MoSe3 (Imma) by LDA → DOS near E_F (about ±0.2 eV) 0.632 states/eV per atom
orthorhombic O5V2 (Pmmn) by HSE06 → calculated bandgap 3.42 eV; vs lab value: band gap 2.1 eV
MoNi2 (Cmcm) by WC → DOS near E_F (about ±0.2 eV) 0.566 states/eV per atom
ZrIrCuAl (F-43m) by r2SCAN → E_f -0.70 eV/atom
LaNiRuSi2 (I-4m2) by HSE06 → E_f -0.90 eV/atom
Au2InSn3 (P-4m2) by r2SCAN → phonon-induced electrical resistivity parallel to the basal plane at 300 K 21.89 micro-ohm cm, 300 K lattice-scattering resistivity along c 19.91 micro-ohm cm, e-ph coupling constant 0.647, electron mean free path (EMFP) at 300 K 6.819 nm
N4RuTiW2 (P-3m1) by PBEsol → E_f -0.59 eV/atom
Ge3Ir2Ti3 (P-62m) by HSE06 → calculated bandgap 0.00 eV
body-centered cubic W, uniaxially strained by +0.75% along [110] by OFR2 → atomic volume 15.8 Å³/atom; vs lab value: unstrained W (Im-3m): volume 15.85 Å³/atom (diffraction)
Ca2Ga3Zn (Cm) by PBEsol → electron-phonon resistivity at 300 K 27.9 micro-ohm cm
zinc-blende MgSe (F-43m), -0.8% biaxial strain in the (001) plane by LDA → calculated direct gap E_g,dir 2.396 eV; vs lab value: unstrained MgSe (zinc blende, F-43m): band gap 4.05 eV (300 K)
LaRu (P63/mmc) by HSEsol (remark: without LO-TO splitting) → highest-frequency Γ mode without LO–TO splitting 310 cm-1
As4CdGa2Pb (I-42m) by HSE06 → atomic volume 26.1 Å³/atom
ordered Hg0.25Cd0.75Se0.75Te0.25 (P3m1) by HSE06 → minimum optical phonon frequency ω_min at the Γ point (imaginary modes negative) 22.18 cm-1
Cd2P2Sr (P-3m1), using the CaCd2P2 cell parameters by HSE06 → calculated bandgap 1.63 eV; vs lab value: Cd2P2Sr (P-3m1): band gap 1.29 eV (a direct gap, at 298 K, by photoluminescence, on a powder)
BrCl4IRb2Se (I4mm) by PBEsol → atomic volume 30.7 Å³/atom
Cd5S2Se2Te (I-4m2) by r2SCAN → E_f -0.73 eV/atom
CoNiS2 (R-3m) by SCAN → magnetic moment 0.21 Bohr magnetons per atom
FScSe (C2/m), (001)-plane biaxial strain: +1.5% by HSE06+D3 → atomic volume 18.1 Å³/atom
As3B5In2N4 (Cm) by r2SCAN (remark: without LO-TO splitting) → highest-frequency Γ mode without LO–TO splitting 1202 cm-1
H2O6P2Zr (P-3) by optPBE-vdW → calculated bandgap 4.56 eV
Pt2SrZn3 (P6/mmm), +3.38% shear, axes [11-20] and [1-100] by r2SCAN+SOC → DOS near E_F (about ±0.2 eV) 0.340 states/eV per atom, E_strain 2.733 meV per atom, stress in shear 1.392 GPa
GaLiO2 (I41/amd) by BLYP → atomic volume 9.6 Å³/atom; vs lab value: GaLiO2 (Pna21): volume 10.75 Å³/atom (diffraction)
CSZr2 MAX phase by PBEsol → E_f -1.50 eV/atom